{"formula": "TaNb5C2N4", "sg": "C2/m", "xc": "r2SCAN", "average volume per atom [Å^3/atom]": 10.9}
{"formula": "orthorhombic BaH2", "lab value": "volume 18.54 Å³/atom (diffraction)", "xc": "vdW-DF-C09", "average volume per atom [Å^3/atom]": 17.9}
{"formula": "Sr2ZrRuO6 (strontium zirconium ruthenium oxide)", "sg": "I4/m", "case": "external pressure of 4.5 GPa", "xc": "PBEsol", "average volume per atom [Å^3/atom]": 12.5}
{"formula": "Zn5S4Se", "sg": "R3m", "case": "-1.5% axial strain in the [11-20] direction", "xc": "PBE", "average volume per atom [Å^3/atom]": 20.7}
{"formula": "Ni3Sb2PCl", "sg": "C2", "xc": "PBEsol", "average volume per atom [Å^3/atom]": 16.5}
{"formula": "InScPCl", "sg": "P4mm", "xc": "rev-vdW-DF2", "average volume per atom [Å^3/atom]": 26.5}
{"formula": "tetragonal Ruddlesden-Popper Sr3Hf2O7", "sg": "I4/mmm", "case": "external pressure of 3 GPa", "xc": "r2SCAN", "average volume per atom [Å^3/atom]": 14.3}
{"formula": "ZrCrGe2 (zirconium chromium germanide)", "sg": "Immm", "xc": "PBE", "average volume per atom [Å^3/atom]": 16.1}